At the DFT (PBE) level, monoclinic In2PdPt (space group C2/m) shows a formation energy of -0.3 eV per atom.

At the DFT (PBE) level, tetragonal Al7Pt4Ti2V2 (space group I4/mmm) shows a formation energy of -0.6 eV per atom.

According to DFT (PBEsol), orthorhombic CoO5SrY2 (space group Immm) (ferromagnetic order) has a formation energy of -2.8 eV per atom.

According to r2SCAN meta-GGA, trigonal AlAs6Ga2In3 (space group P3m1) has a formation energy of -0.4 eV per atom.

At the PET-OMat-S (machine-learned potential) level, tetragonal ordered Ta0.5Nb0.5Ni3 (space group P4/mmm) shows a formation energy of -0.2 eV per atom.

According to MACE-MPA-0 (machine-learned potential), rhombohedral Th2Zn17 (space group R-3m) has a formation energy of -0.2 eV per atom.

At the SevenNet-l3i5 (machine-learned potential) level, monoclinic NbSe5Ta (space group P2/m) shows a formation energy of -0.4 eV per atom.

At the PET-OMat-S (machine-learned potential) level, orthorhombic Ni2PdPt (space group Pmmm) shows a formation energy of 0.0 eV per atom.

At the LAK level, trigonal HfN3TiZr (space group P3m1) (remark: doubtful: it includes the strain energy of another functional's geometry) shows a formation energy of -1.8 eV per atom.

According to SCAN, tetragonal AgLaO6Ti2 (space group P4/mmm) (remark: doubtful: it includes the strain energy of another functional's geometry) has a formation energy of -3.1 eV per atom.

According to PET-OMat-S (machine-learned potential), rhombohedral tin triphosphide (space group R-3m) has a formation energy of 0.0 eV per atom.

According to SevenNet-0+D3(BJ) (machine-learned potential), trigonal Ba3O9Pb2Zr (space group P-3m1) has a formation energy of -2.3 eV per atom.

At the PET-OMAD-S (machine-learned potential) level, hexagonal tungsten silicide shows a formation energy of -0.4 eV per atom. Experimentally, WSi2 (I4/mmm) has a formation enthalpy of -91.8 kJ/mol.

At the PET-MAD-S 1.6 (machine-learned potential) level, orthorhombic BiGaIn3P3 (space group Pmm2) shows a formation energy of -0.2 eV per atom.

According to WC, orthorhombic C2Hf2N3Nb3 (space group Imm2) (remark: doubtful: it includes the strain energy of another functional's geometry) has a formation energy of -1.2 eV per atom.

According to DFT-LDA, monoclinic Cl4CuIn (space group C2/m) has a formation energy of -1.1 eV per atom.

At the rSCAN level, tetragonal Ge3LaRh (space group I4mm) (remark: doubtful: it includes the strain energy of another functional's geometry) shows a formation energy of -0.8 eV per atom.

According to DFT (PBE), cubic iron monosilicide (space group F-43m) (remark: doubtful: it includes the strain energy of another functional's geometry) has a formation energy of 0.7 eV per atom. As measured, FeSi (P213) has a formation enthalpy of -80.39 kJ/mol (298 K, calorimetry by Körber and Oelsen).

At the MACE-MPA-0 (machine-learned potential) level, rhombohedral Ag2NbO6Ta (space group R-3) shows a formation energy of -2.0 eV per atom.

At the DFT-LDA level, orthorhombic CNZr2 (space group Pnma) shows a formation energy of -1.5 eV per atom.

At the DFT (PBEsol) level, orthorhombic ordered Hf0.25Ti0.75Si (space group Pmm2) shows a formation energy of -0.6 eV per atom.

At the r2SCAN+rVV10 level, trigonal Pd2SSeTe2 (space group P3m1) (remark: doubtful: it includes the strain energy of another functional's geometry) shows a formation energy of -0.3 eV per atom.

At the SCAN level, monoclinic NiPtSi4Ti2 (space group Pm) (remark: doubtful: it includes the strain energy of another functional's geometry) shows a formation energy of -0.6 eV per atom.

According to r2SCAN+rVV10, rhombohedral ordered RuGe0.25Si0.75 (space group R3) has a formation energy of -0.6 eV per atom.